Computed values

compound & space group & case & observed & method & remark & result \\
\hline
Ni$_{3}$Mn & P4/mmm & - & Ni3Mn (Pm-3m): ordered moment 3.18 μB (for Mn, ordered alloy, average Mn moment) & GGA-PBE & not the ground state & density of states within about 0.2 eV of the Fermi level 1.818 states/eV per atom; mean Fermi velocity 1.979 10⁵ m/s; spin polarisation near the Fermi level 0.90 %; largest spin moment on one atom 1.980 μB \\
WC & P63mc & - & WC (hexagonal, P-6m2): formation enthalpy -38.1 kJ/mol (298 K, error above 10%) & r²SCAN & - & formation energy 0.42 eV/atom \\
Ag$_{2}$Ba$_{2}$CS & P$\bar{6}$m2 & - & - & PET-OMAD-S (machine-learned potential) & - & formation energy -0.08 eV/atom \\
spinel mercury chromium sulfide & - & -3% strain applied along the [110] axis & unstrained HgCr2S4 (spinel, Fd-3m): saturation moment per atom 0.78 μB (in a saturating field, metamagnetic, spiral order in zero field) & HSE & - & magnetic moment 0.86 μB/atom \\
HfSnS3Se & P3m1 & - & - & PBE+D3(BJ) & - & formation energy -1.02 eV/atom \\
SnGeSb$_{4}$Se$_{8}$ & Cm & uniaxially strained by +1.5% along [100], zero transverse strain & - & GGA-PBE & - & mean distance to the nearest neighbour 2.666 Å; shortest distance from Sb to its first shell of neighbours 2.627 Å; longest distance from Sb to its first shell of neighbours 3.488 Å \\
Mg$_{3}$Sb & Pm$\bar{3}$m & - & - & LDA & - & density of states within about 0.2 eV of the Fermi level 0.391 states/eV per atom; shear modulus (Hill average) 19.59 GPa; Young's modulus (Hill average) 51.65 GPa; elastic constant C11 68.16 GPa; elastic constant C12 37.05 GPa; elastic constant C44 22.85 GPa \\
rock-salt sodium fluoride & - & - & volume 12.49 Å³/atom (341 K, diffraction) & SCAN & - & volume 12.1 Å³/atom \\
Pb2ZrSnO6 & P4/mmm & - & - & GGA-PBE & - & formation energy -1.90 eV/atom \\
GeSi$_{2}$ & P$\bar{3}$m1 & -3.6% biaxial strain parallel to (0001) & - & Tersoff (force field) & - & volume 19.8 Å³/atom \\
Ta2VC3 & Immm & -1.2% biaxial strain in the (001) plane & - & r²SCAN & - & lattice constant a 3.062 Å; lattice constant b 4.335 Å; lattice constant c 9.362 Å; density 11.99 g/cm³; mean distance to the nearest neighbour 2.164 Å; shortest distance from V to its first shell of neighbours 2.160 Å \\
ordered LiCl$_{0.75}$Br$_{0.25}$ & Cmmm & -3% strain applied along the [100] axis & - & GW (G₀W₀@PBE) & - & computed smallest direct gap 8.047 eV \\
WTaN$_{2}$ & Pmm2 & - & - & GGA-PBE & - & lattice constant a 2.893 Å; lattice constant b 2.919 Å; lattice constant c 5.041 Å; density 15.32 g/cm³; mean distance to the nearest neighbour 2.217 Å; shortest distance from Ta to its first shell of neighbours 2.221 Å \\
WPI & - & sheet, constrained to the WPBr lattice & - & HSE & doubtful: the step to a band edge, which was taken from another method's bands, may not hold here & ionization potential 6.26 eV \\
In$_{5}$PAs$_{2}$Sb$_{2}$ & Imm2 & +1.5% biaxial strain parallel to (001) & - & GGA-PBE & - & computed band gap 0.00 eV \\
PdPt$_{3}$GeSi$_{3}$ & Pm & +1% biaxial strain parallel to (010) & - & r²SCAN & - & volume 15.5 Å³/atom \\
SnZn$_{2}$SiO$_{6}$ & R3 & - & - & r2SCAN+D3(BJ) & - & volume 10.0 Å³/atom \\
Sc$_{2}$YN$_{3}$ & P$\bar{3}$m1 & - & - & GGA-PBEsol & - & volume 12.2 Å³/atom \\
Al$_{11}$W$_{2}$Ti$_{3}$ & P4mm & uniaxially strained by -2.4% along [110], zero transverse strain & - & GGA-PBE & - & density of states within about 0.4 eV of the Fermi level 0.382 states/eV per atom \\
TaRbCs$_{2}$O$_{8}$ & I$\bar{4}$2m & +3% biaxial strain parallel to (001) & - & LDA & - & energy relative to the unstrained cell 8.134 meV/atom; mean in-plane stress, positive in tension 2.419 GPa \\
NbMo3 & Cmmm & +1% uniaxial strain along [010] & - & r²SCAN & - & longest distance from Nb to its first shell of neighbours 2.796 Å; mean transverse strain -0.316 % \\
In$_{4}$SbBi$_{3}$ & I4mm & - & - & GGA-PBE & - & volume 31.0 Å³/atom \\
lanthanum ferrite & R$\bar{3}$c & ferromagnetically ordered & LaFeO3 (orthorhombic perovskite, Pnma): saturation moment per atom 0.0088 μB (single crystal, in a saturating field, weak ferromagnetic moment of canted antiferromagnet, bulk) & GGA-PBEsol & - & magnetic moment 0.59 μB/atom \\
mikasaite (Fe$_{2}$S$_{3}$O$_{12}$) & - & +2% biaxial strain parallel to (0001) & - & GGA-PBEsol & - & magnetic moment 0.59 μB/atom \\